DFT results

PBEsol gives trigonal ordered In₀.₅Sc₀.₅N [P3m1] a theoretical minimum direct energy gap of 1.445 eV.

HSE06@PBE predicts that trigonal SrZn₂P₂ [P3̄m1] has a theoretical minimum direct energy gap of 1.783 eV. In the lab, it shows a smallest direct gap of 1.89 eV (powder, diffuse reflectance).

GW (G0W0@PBEsol) gives zincblende Si₀.₅Ge₀.₅ [F4̄3m] ((001) biaxial strain, ε = -1%) a theoretical minimum direct energy gap of 2.647 eV.

mBJ gives rhombohedral NaBiS₂ [R3̄m] a theoretical minimum direct energy gap of 2.419 eV. Experimentally, NaBiS2 (alloy, Fm-3m) has a band gap of 1.4 eV (nanostructure, optical absorption).